Computed values

| crystal | space group | experiment | functional | result |
|---|---|---|---|---|
| CuAu-ordered In0.5Ga0.5P | - | In0.5Ga0.5P (alloy, F-43m): band gap = 1.85 eV (direct); In0.5Ga0.5P (alloy, F-43m): band gap = 1.9 eV (295 K) | DFT-HSE06 | calculated least direct gap 1.76 eV; calculated band gap with spin-orbit coupling 1.73 eV |
| 10H-ZnS | P63mc, no. 186 | ZnS (F-43m): band gap = 3.7 eV (295 K, optical transmission); ZnS (zinc blende, F-43m): band gap = 3.7 eV | GW (G0W0@r²SCAN) | calculated least direct gap 3.68 eV; quasiparticle weight at valence top 0.78; quasiparticle weight at conduction bottom 0.82; calculated band gap with spin-orbit coupling 3.66 eV; calculated least direct gap with spin-orbit coupling 3.66 eV |
| La3AmZr4O14 | R-3m | - | DFT-HSE06 | calculated least direct gap 3.53 eV |
| AmRbSe2 | R-3m, no. 166 | - | DFT-HSE06 | calculated least direct gap 1.66 eV |
| Gd5As2O10F | P1 | - | DFT-HSE06 | calculated least direct gap 5.06 eV |
| GaAuZn2Te4 | I-42m, no. 121 | - | DFT-HSE06 | calculated least direct gap 1.33 eV; calculated band gap with spin-orbit coupling 1.06 eV; calculated least direct gap with spin-orbit coupling 1.06 eV |
| LaCsSiO4 | P21/m, no. 11 | - | DFT-HSE06 | calculated least direct gap 6.27 eV; calculated band gap with spin-orbit coupling 6.25 eV |
| PbPuB2O6 | R-3, no. 148 | - | DFT-HSE06 | calculated least direct gap 2.71 eV |